1. NbO5W (#107): r2SCAN meta-GGA mass density 4.604 g/cm³, mean distance to the closest neighbouring atom 1.874 Å, lattice parameter a 5.249 Å, c 9.341 Å, avg. NN distance at the Nb site (5 neighbors) 1.934 Å
2. AgAlCoTi (#99): DFT (PBE) formation enthalpy -0.25 eV/atom
3. IrPtW2 (#25): optB88-vdW formation enthalpy -0.28 eV/atom
4. copper antimony disulfide (#62), applied [100]–[001] shear of +5.4%: DFT (PBEsol) hole conductivity effective mass (directional harmonic mean) 0.973 m₀, E_strain 5.018 meV atom⁻¹, shearing stress 1.482 GPa
5. NiBr2 (P-3m1): DFT (PBE) maximum local spin moment 1.402 μB; vs experiment: NiBr2 (CdCl2 type, R-3m): ordered moment = 2 μB (for Ni)
6. wurtzite cadmium telluride (#186): PET-OMAD-S+D3(BJ) (machine-learned potential) lowest zone-centre optic mode frequency (negative when imaginary) 24.05 cm⁻¹
7. cubic lithium bismuthide: r2SCAN meta-GGA (remark: without LO-TO splitting) top zone-centre optical mode 314 cm⁻¹
8. Ga2PAs (Cmm2), -2% uniaxial strain along [100]: PET-MAD-S 1.6+D3(BJ) (machine-learned potential) volume per atom 20.9 Å³/atom
9. scandium nitride (#216), fixed GaN cell: DFT (PBEsol) (remark: doubtful) hole conductivity effective mass (directional harmonic mean) 1.352 m₀
10. ordered Sc0.25In0.75N (#221), ε_biax = -1.5% in the (001) plane: SCAN volume per atom 12.1 Å³/atom
11. wurtzite mercury selenide (#186): DFT (PBE) (remark: doubtful) polycrystalline shear modulus in the Voigt-Reuss-Hill approximation 12.40 GPa, Hill-averaged Young's modulus 33.88 GPa, elastic modulus C11 59.68 GPa, elastic modulus C12 38.73 GPa, elastic modulus C13 27.94 GPa, elastic modulus C33 71.46 GPa; vs experiment: HgSe (F-43m): shear modulus = 14.8 GPa (isotropic average of measured elastic constants)
12. NbSSe3W (#156): DFT (PBE) (remark: doubtful: it includes the strain energy of another functional's geometry) formation enthalpy -0.74 eV/atom
13. AlGaIn2O6 (#8): DFT (PBE) average electron effective mass 0.22 m₀
14. Mn3Sn (#194), ε_biax = +1.6% in the (0001) plane: PET-OMat-S (machine-learned potential) E_strain 5.680 meV atom⁻¹, ⟨σ∥⟩ (tension positive) 3.939 GPa
15. ordered PtS0.5Se1.5 (#10): r2SCAN meta-GGA (remark: doubtful: the average over energy may be far from the value at the Fermi level itself, and can even change the other way) N(E) within ~0.4 eV of EF 0.180 states/eV per atom
16. ordered Ge0.25Si0.75O2 (#47), at a pressure of 5 GPa: DFT (PBEsol) volume per atom 8.1 Å³/atom
17. Ba7CaO24Pb8 (#221): DFT (PBEsol) calculated VBM–CBM gap 0.00 eV
18. In3GaS6 (R3), +3% biaxial strain in the (0001) plane, other dimensions held: revTPSS E_strain 21.40 meV atom⁻¹, ⟨σ∥⟩ (tension positive) 5.264 GPa
19. ordered Mg0.5Zn0.5O (#166): SevenNet-l3i5+D3(BJ) (machine-learned potential) volume per atom 9.6 Å³/atom
20. CuIn (#221): r2SCAN+D3(BJ) (remark: doubtful) Fermi velocity averaged over the Fermi surface 11.89 10⁵ m/s
21. GeInSb3SnTe8 (#6): PET-OMat-S (machine-learned potential) volume per atom 31.7 Å³/atom
22. indium sulfide (#166), ε_biax = +1.5% in the (0001) plane: DFT-LDA volume per atom 21.5 Å³/atom; vs experiment: unstrained In2S3 (R-3c): volume = 21.83 Å³/atom (diffraction)
23. AuIn2Sn2 (#41), ε_biax = +1.5% in the (001) plane: DFT (PBE) (remark: doubtful) N(E) within ~0.2 eV of EF 0.455 states/eV per atom
24. chromium(II) orthosilicate (#70), +3% uniaxial deformation along [001]: SevenNet-l3i5 (machine-learned potential) volume per atom 11.8 Å³/atom; vs experiment: unstrained Cr2SiO4 (Fddd): volume = 10.89 Å³/atom (diffraction)
25. chromium sulfide bromide (#59), FM: PBE0 maximum local spin moment 2.841 μB; vs experiment: CrSBr (Pmmn): ordered moment = 3.09 μB (for Cr, at 1.8 K, by neutron diffraction, on a powder)
26. spinel Ni3O4: DFT-LDA (remark: not the ground state; doubtful) N(E) within ~0.4 eV of EF 0.590 states/eV per atom
27. Ag2CuSn (#11), (001)-plane biaxial strain: +3%, cell clamped out of plane: r2SCAN meta-GGA N(E) within ~0.2 eV of EF 0.255 states/eV per atom, E_strain 18.56 meV atom⁻¹, ⟨σ∥⟩ (tension positive) 5.227 GPa
28. Hg3Te2S (I4/mmm), at 3 GPa: r2SCAN meta-GGA N(E) within ~0.2 eV of EF 0.454 states/eV per atom
29. AlHf (#123): r2SCAN meta-GGA (remark: doubtful: it includes the strain energy of another functional's geometry) energy per atom referenced to the P-6m2 atomic arrangement -190.9 meV atom⁻¹
30. zinc-blende InP (F-43m), +1% biaxial strain in the (001) plane: PET-OMat-S+D3(BJ) (machine-learned potential) volume per atom 25.8 Å³/atom; vs experiment: unstrained InP (F-43m): volume = 25.03 Å³/atom (diffraction)
31. molybdenum diboride (#194): PET-OMAD-S (machine-learned potential) elastic modulus C44 207.3 GPa, Poisson's ratio (Voigt–Reuss–Hill average) 0.204, polycrystalline longitudinal elastic wave velocity vl 8.783 km s⁻¹, transverse elastic wave velocity in the polycrystal 5.355 km s⁻¹, elastic-constant Debye temperature TD 836.9 K; vs experiment: MoB2 (phase not stated): Debye temperature = 534 K (calorimetric, low-temperature heat capacity)
32. indium bismuthide (#221): DFT-LDA (remark: doubtful: it includes the strain energy of another functional's geometry) relative energy vs. the Immm polymorph 52.99 meV atom⁻¹